DFT results

- SnPb₃O₆ (R3̄): PET-OMat-S (machine-learned potential) lowest q = 0 optical phonon frequency ν_opt (minus sign if imaginary) 59.62 cm⁻¹
- magnesia (MgO) (P4₂/mnm): GGA-PBEsol (remark: without LO-TO splitting) top zone-centre optical mode 608 cm⁻¹; vs measured: MgO (rocksalt, Fm-3m): highest zone-centre phonon 396 cm⁻¹ (single crystal, 300 K, infrared spectroscopic ellipsometry)
- In₃GaAs₃Bi (R3m): r²SCAN E_form -0.30 eV per atom
- zinc metagermanate (ZnGeO₃) (R3̄), at the lattice parameters of ZnSnO₃: HSE theoretical direct band gap 2.848 eV
- Ga₂BeSiN₄ (I4̄2m): PBEsol on HSE06 bands+SOC orientation-averaged electron mobility at 300 K 414.3 cm2/V·s, basal-plane electron mobility at 300 K 322.7 cm2/V·s, μn (∥ c, T = 300 K) 597.5 cm2/V·s, direction-averaged hole drift mobility at 300 K 99.09 cm2/V·s, hole mobility in the ab plane at 300 K 99.14 cm2/V·s, μh along c at 300 K 98.99 cm2/V·s
- Pt₂CoMo (Cmcm): GGA-PBEsol N(E) within ~0.4 eV of EF 1.035 states/eV per atom, spin polarization around the Fermi energy -17.07 %, polycrystalline shear modulus in the Voigt-Reuss-Hill approximation 106.7 GPa, Hill-averaged Young's modulus 284.9 GPa, maximum zone-centre vibrational frequency of the computational cell 224.3 cm⁻¹, highest spin moment of any atom 0.746 μ_B
- ZnHg₂Cd₂Se₅ (R3m): optB88-vdW average volume per atom 29.2 Å^3/atom
- SrCaS2 (R-3m), +2% biaxial strain in the (10-10) plane: r²SCAN average volume per atom 26.1 Å^3/atom